Crystal	Symmetry	System	Theory	Remark	Result	expt.
monoclinic TaNb2VO10	Pm	-2% uniaxial strain along [010]	r2SCAN	-	a-axis lattice constant 3.958 Å; cell length b 3.695 Å; unit cell dimension c 12.81 Å; mass density 5.122 g cm⁻³; nearest-neighbor distance averaged over all atoms 1.817 Å; shortest V–X distance (X in the first shell) 1.601 Å	-
CaFe4Sb12 skutterudite	-	-	PBE	doubtful	density of states within about 0.4 eV of the Fermi energy 0.530 states/eV per atom; spin polarization near EF -60.88 %	-
Zn4S2SeTe	P3m1	-	PBE	-	mass density 4.745 g cm⁻³; nearest-neighbor distance averaged over all atoms 2.425 Å; a-axis lattice constant 4.032 Å; unit cell dimension c 13.23 Å; ⟨dNN⟩ (Zn site, 4-fold coordination) 2.476 Å	-
tetragonal MnFeAs	P4/nmm	+1.5% uniaxial strain along [110]	PBE	-	density of states within about 0.4 eV of the Fermi energy 0.741 states/eV per atom; maximum site-projected spin moment 3.301 Bohr magnetons; ΔE vs. the undeformed cell 1.999 meV atom⁻¹; tension-positive uniaxial stress 2.687 GPa	unstrained MnFeAs (P4/nmm): ordered moment = 3.6 μB (for Mn, neutron diffraction)
TiBiFe2O6	R3	-3% biaxial strain in the (11-20) plane	CHGNet 0.3.0 (machine-learned potential)	-	ΔE vs. the undeformed cell 10.31 meV atom⁻¹; average in-plane stress (σxx + σyy)/2 (tensile > 0) -4.481 GPa	-
bismuth(III) chloride	-	two-dimensional crystal, on the lattice of YCl3	HSE06	-	conduction band minimum below the vacuum level 4.0 eV	-
hexagonal CaMg4Sc	P-6m2	-	revPBE	-	mean atomic volume 26 Å³ per atom	-
trigonal Cs2TlPb3I9	P-3m1	-	PET-OMAD-S (machine-learned potential)	without LO-TO splitting	ω_max(Γ) 127 cm-1	-
InSn	Pm-3m	-	PW91	without LO-TO splitting	ω_max(Γ) 81 cm-1	-
HfO2	Pca21	-	PBEsol	-	reciprocal of the direction-averaged inverse hole effective mass 1.892 m0	-
La2MnVO6	P4/mmm	-	PBE+U	-	density of states within about 0.2 eV of the Fermi energy 0.298 states/eV per atom; spin polarization near EF 100 %; maximum site-projected spin moment 4.024 Bohr magnetons	-
CeLaTe6	-	two-dimensional crystal	r2SCAN	doubtful	density of states within about 0.2 eV of the Fermi energy 0.330 states/eV per atom; spin polarization near EF 43.78 %; maximum site-projected spin moment 0.874 Bohr magnetons	-
orthorhombic Sc3W3As2	Amm2	at 2 GPa	PBE	-	density of states within about 0.2 eV of the Fermi energy 0.853 states/eV per atom	-
tetragonal GeSi5N8	I-4	-	GFN1-xTB (tight binding)	-	calculated band gap Eg 3.7 eV	-
trigonal TiSiC2	P3m1	on the lattice of ZrSiC2	PBEsol	doubtful	average electron effective mass 1.19 m0	-
WC-type niobium(III) nitride	-	-2.4% biaxial strain in the (10-10) plane, other dimensions held	LDA	-	density of states within about 0.2 eV of the Fermi energy 0.127 states/eV per atom	-
Pb2HfTiO6	P4mm	at 10 GPa	PBE	-	a-axis lattice constant 3.980 Å; unit cell dimension c 8.102 Å; mass density 9.535 g cm⁻³; nearest-neighbor distance averaged over all atoms 2.073 Å; shortest Hf–X distance (X in the first shell) 1.976 Å; longest Hf–X distance (X = first-shell neighbor) 2.017 Å	-
MgZnO2	P-6m2	-2.25% biaxial strain in the (10-10) plane, other dimensions held	PBE+U	-	calculated lowest direct bandgap 2.683 eV	MgZnO2 (alloy, P63mc): band gap = 4.5 eV (film)
cubic CsW2Se6	Fd-3m	-	PBE	-	calculated band gap Eg 0.0 eV	-
trigonal Sc3In2AlN6	P3m1	-0.75% biaxial strain in the (0001) plane	PBEsol	-	mean atomic volume 11 Å³ per atom	-
Cu2SnS3	Cc	-2% biaxial strain in the (001) plane	PBE	-	a-axis lattice constant 6.575 Å; cell length b 11.39 Å; unit cell dimension c 6.814 Å; mass density 4.710 g cm⁻³; nearest-neighbor distance averaged over all atoms 2.317 Å; shortest Sn–X distance (X in the first shell) 2.422 Å	Cu2SnS3 (Cc): a = 6.65, b = 11.53, c = 6.66 Å (powder, on the paper's own axes); unstrained Cu2SnS3 (monoclinic, Cc): density = 4.708 g/cm³ (single crystal, X-ray density)
monoclinic HfTi2N3	C2/m	-3% biaxial strain in the (001) plane	PBEsol	-	a-axis lattice constant 12.90 Å; cell length b 2.966 Å; unit cell dimension c 6.196 Å; mass density 9.057 g cm⁻³; nearest-neighbor distance averaged over all atoms 2.067 Å; shortest Ti–X distance (X in the first shell) 2.013 Å	-
orthorhombic RbZnCoF6	Imma	-	PBE+U	-	calculated Eg sampled on the k-grid (possibly larger than the full-zone gap, set to 0 when less than 0.1 eV) 1.38 eV	-
CdSb	Pbca	+0.5% biaxial strain in the (001) plane	PET-OMAD-S (machine-learned potential)	-	ΔE vs. the undeformed cell 0.362 meV atom⁻¹; average in-plane stress (σxx + σyy)/2 (tensile > 0) 0.401 GPa	-
Bi2Sb2SeTe5	-	two-dimensional crystal, +0.75% uniaxial strain along a shortest lattice vector	WC	-	calculated lowest direct bandgap 0.936 eV	-
orthorhombic Sr2ZrTiO6	Pmm2	-	r2SCAN	-	heat of formation -3.5 eV atom⁻¹	-
L12-ordered Fe3Pt	-	at 12 GPa	RPBE	-	density of states within about 0.2 eV of the Fermi energy 1.051 states/eV per atom; spin polarization near EF -59.04 %; maximum site-projected spin moment 2.673 Bohr magnetons	Fe3Pt (Pm-3m) at ambient pressure: ordered moment = 2.7 μB (for Fe)
Fe2PtPd3Ni6	Pmm2	-	MACE-MPA-0 (machine-learned potential)	-	mean atomic volume 13 Å³ per atom	-
tetragonal In2PSb	P-4m2	-	PBE0	-	calculated lowest direct bandgap 0.939 eV	-
cubic Li2MgSn	Fm-3m	on the lattice of Li2MgPb	MS2	-	density of states within about 0.2 eV of the Fermi energy 0.246 states/eV per atom; average vF 7.989 10⁵ m/s	-
rhombohedral Ga2TeSe	R3m	at 2 GPa	HSEsol	-	calculated band gap Eg 0.7 eV	GaTe0.5Se0.5 (alloy, monoclinic, C2/m): band gap = 1.8 eV (nanostructure, photoluminescence)
AuAlAsI	R3m	-	PET-MAD-S 1.6 (machine-learned potential)	-	mean atomic volume 28 Å³ per atom	-